Calculated properties

WNb3 (space group P4/mmm, #123), +1.6% biaxial strain in the (100) plane, other dimensions held / PET-OMat-S (machine-learned potential) (remark: without LO-TO splitting) / top zone-centre optical mode: 222 cm⁻¹
PbCdCl4 (space group P2/m) / rev-vdW-DF2 (remark: without LO-TO splitting) / top zone-centre optical mode: 207 cm⁻¹
Ba3Sr3Pb2S2 (space group P-4m2, #115) / PET-OMat-S (machine-learned potential) (remark: without LO-TO splitting) / top zone-centre optical mode: 266 cm⁻¹
MoS2, sheet, +1.2% biaxial strain in its plane / GGA-PBEsol (remark: without LO-TO splitting) / top zone-centre optical mode: 467 cm⁻¹
TiSiC2 (space group R3m, #160), on the lattice of ZrSiC2 / GGA-PBEsol (remark: without LO-TO splitting) / top zone-centre optical mode: 626 cm⁻¹
KLiAu2S2 (space group Amm2, #38), +1.6% biaxial strain in the (001) plane, other dimensions held / PET-MAD-S 1.6+D3(BJ) (machine-learned potential) (remark: without LO-TO splitting) / top zone-centre optical mode: 336 cm⁻¹
PbMgSSe (space group Pmm2, #25) / MACE-MPA-0 (machine-learned potential) (remark: without LO-TO splitting) / top zone-centre optical mode: 283 cm⁻¹
Ba2SrPb3O9 (space group Pm, #6) / MACE-MPA-0 (machine-learned potential) (remark: without LO-TO splitting) / top zone-centre optical mode: 575 cm⁻¹
CO2 (space group P42/mnm), at 4.5 GPa / GGA-PBE (remark: without LO-TO splitting) / top zone-centre optical mode: 1139 cm⁻¹; vs observed: CO2 (alpha-CO2 (cubic), Pa-3): highest zone-centre phonon 2344 cm⁻¹ (film, 65 K, infrared transmission spectroscopy)
Mg4GeSnO8 (space group P2/m, #10) / MACE-MPA-0+D3(BJ) (machine-learned potential) (remark: without LO-TO splitting) / top zone-centre optical mode: 700 cm⁻¹
TiO2 (space group P42/nmc) / GGA-PBE (remark: without LO-TO splitting) / top zone-centre optical mode: 638 cm⁻¹; vs observed: TiO2 (rutile, P42/mnm): highest zone-centre phonon 826 cm⁻¹ (B2g, highest Raman-active mode)
chalcopyrite LiInS2 / GGA-PBE (remark: without LO-TO splitting) / top zone-centre optical mode: 358 cm⁻¹; vs observed: LiInS2 (Pna21): highest zone-centre phonon 400.4 cm⁻¹ (single crystal, polarized infrared reflectivity fit)
matlockite PbFCl, -1.5% uniaxial strain along [001] / GGA-PBEsol (remark: without LO-TO splitting) / top zone-centre optical mode: 289 cm⁻¹
Pb2FeI6 (space group Fm-3m, #225) / SevenNet-l3i5 (machine-learned potential) (remark: without LO-TO splitting) / top zone-centre optical mode: 185 cm⁻¹
Mg3Se2S (space group Imm2, #44) / GGA-PBE (remark: without LO-TO splitting) / top zone-centre optical mode: 320 cm⁻¹
Ir2ZnB2 (space group I4/mmm, #139), -3.6% biaxial strain in the (001) plane / PET-OMAD-S+D3(BJ) (machine-learned potential) (remark: without LO-TO splitting) / top zone-centre optical mode: 743 cm⁻¹